Simulation summary

formula; space group; functional; remark; V/N [Å^3/atom]; observed
Tl2Hg3Se4; C2/c; r2SCAN; -; 29.3; volume 27.26 Å³/atom (293 K, diffraction)
Pb2Nb2O3(SeO3)4; C2/c; BLYP; -; 17.4; volume 15.45 Å³/atom (293 K, diffraction)
OsSe2; Pa-3; optB88-vdW; -; 18.3; volume 17.52 Å³/atom (diffraction)
NaCl-type dysprosium arsenide; -; RPBE; -; 25.3; volume 24.14 Å³/atom (diffraction)
EuIn2As2; P63/mmc; LAK; -; 29.4; volume 27.42 Å³/atom (90 K, diffraction)
orthorhombic SiP; Cmc21; LAK; -; 22.0; volume 20.64 Å³/atom (293 K, diffraction)
rhombohedral antimony triiodide; -; r²SCAN+D3; -; 41.7; volume 42.20 Å³/atom (diffraction)
mullite-type Bi2Fe4O9; -; r²SCANh; -; 13.5; volume 13.43 Å³/atom (diffraction)
brucite (magnesium dihydroxide); -; r²SCAN+D4; -; 7.9; volume 8.15 Å³/atom (diffraction)
BeAl6O10 (beryllium hexaaluminate); P2_1/c; PET-MAD (a learned potential that was trained on r²SCAN), at its own relaxed structure and not DFT's; -; 8.7; -
CsCl-type HfRh; -; B3LYP; -; 17.8; volume 16.80 Å³/atom (diffraction)
MoI2 (molybdenum diiodide); Cmce; PBEsol; -; 35.5; volume 34.64 Å³/atom (diffraction)
CsErZnTe3; Cmcm; rev-vdW-DF2; -; 35.1; volume 35.01 Å³/atom (153 K, diffraction)
SrHI3O9; P2_1/c; BLYP; it relaxed far from the starting structure; 17.3; -
chalcopyrite AgGaS2; I-42d; HSE06; -; 21.7; volume 21.30 Å³/atom (diffraction)
α-Cs3Sb2Cl9; P321; vdW-DF3-opt2; -; 31.9; volume 33.68 Å³/atom (diffraction)
K3B6O10Cl (KBOC); R3m; HSE06; -; 13.1; volume 12.99 Å³/atom (296 K, diffraction)
full-Heusler Pd2HfIn; -; B3LYP; -; 18.3; -
rutile ferrous fluoride; -; PBEsol; -; 11.5; volume 12.17 Å³/atom (diffraction)
InCl3 (indium(III) chloride); C2/m; BLYP; it relaxed far from the starting structure; 53.2; -
HgCdSBr; Cmmm; r2SCAN; -; 27.8; -
FeB-type thorium monosilicide; -; BLYP; -; 25.9; volume 24.08 Å³/atom (diffraction)
TiB (titanium monoboride); Pnma; AM05; -; 10.4; volume 10.67 Å³/atom (diffraction)
K4Ge(P2S6)2; C2/c; r²SCAN-L; -; 26.3; volume 25.91 Å³/atom (293 K, diffraction)